CdHgZnSe3 (Cc) by r²SCAN => volume 26.8 Å³ per atom
CrN2 (P-6m2) by r²SCAN => volume 7.8 Å³ per atom
Pb3MgS3Se (R3m) by HSE => volume 24.9 Å³ per atom
Rb3KSe2 (P-4m2) by GGA-PBEsol => volume 40.8 Å³ per atom
ZnO (F-43m), -1.2% strain applied along the [001] axis by rSCAN => volume 11.8 Å³ per atom [experiment: unstrained ZnO (P63mc): volume 11.90 Å³/atom (293 K, diffraction)]
Al4N3Sb (Cm) by HSE => volume 14.8 Å³ per atom
Hg2SeTe (Pmmn) by DFT-LDA => volume 24.5 Å³ per atom
Ca2CuAuO4 (P4/mmm) by r²SCAN => volume 13.9 Å³ per atom
La2ZnAgGe2 (P-6m2) by MACE-MPA-0 (machine-learned potential) => volume 24.1 Å³ per atom
MgScCu2Ag2 (Imm2) by GGA-PBEsol => volume 16.4 Å³ per atom
MoRu3 (P63/mmc) by GGA-PBEsol => volume 13.8 Å³ per atom
Cs2TlVSe4 (I-42m) by r²SCANh => volume 36.0 Å³ per atom
CdSnZn2Te4 (C2/m), +3% biaxial strain in the (010) plane by GGA-PBEsol => volume 26.4 Å³ per atom
Sn3SiGe4 (Cm), 2 GPa by GFN1-xTB (tight binding) => volume 26.0 Å³ per atom
Ti4Cr4CN3 (I4mm) by r²SCAN+rVV10 => volume 10.4 Å³ per atom
BaSrIr2Ge6 (Amm2) by MACE-MPA-0 (machine-learned potential) => volume 21.4 Å³ per atom
Cs3RbS2 (P-4m2) by r²SCAN+D3(BJ) => volume 42.9 Å³ per atom
Hf2Nb2N3 (Imm2) by GGA-PBEsol => volume 12.3 Å³ per atom
SrLaPd2 (P4/mmm) by WC => volume 24.3 Å³ per atom
Tl2Ga2Se3Te (R3m) by HSE06+D3(BJ) => volume 27.5 Å³ per atom
AlRh (Cmmm) by r²SCAN+SOC => volume 13.2 Å³ per atom
Li2TlAsI6 (R-3) by MS-B86bl => volume 40.4 Å³ per atom
CrCoGe (P63/mmc) by HISS (remark: doubtful: it relaxed to a cell whose proportions differ from the given one's by over 8%) => volume 13.9 Å³ per atom [experiment: volume 12.43 Å³/atom (300 K, diffraction)]
TaZnGe2 (P4/nmm) by PET-OMat-S (machine-learned potential) => volume 16.4 Å³ per atom
alpha-Zn3V2O8 by HSE => volume 11.2 Å³ per atom
Mg2La3In (Cmmm) by GGA-PBEsol => volume 29.7 Å³ per atom
CaAuP (P6_3/mmc) by GGA-PBEsol => volume 20.2 Å³ per atom [experiment: volume 20.47 Å³/atom (diffraction)]
HgSc4As4Se (R3m), -1.5% uniaxial strain along [11-20] by SevenNet-l3i5 (machine-learned potential) => volume 29.4 Å³ per atom
PdAl2 (Fm-3m) by r²SCAN => volume 17.1 Å³ per atom
Ge4SF6 (R3), at 4.5 GPa by DFT-LDA => volume 13.9 Å³ per atom
Bi3S3O2 (I4/mmm), +1.5% uniaxial strain along [100] by HSE06+D3(BJ) => volume 19.9 Å³ per atom [experiment: unstrained Bi3S3O2 (I4/mmm): volume 20.31 Å³/atom (diffraction)]
GaAl2N3 (I-4m2), -3% strain applied along the [001] axis by GGA-PBEsol => volume 10.7 Å³ per atom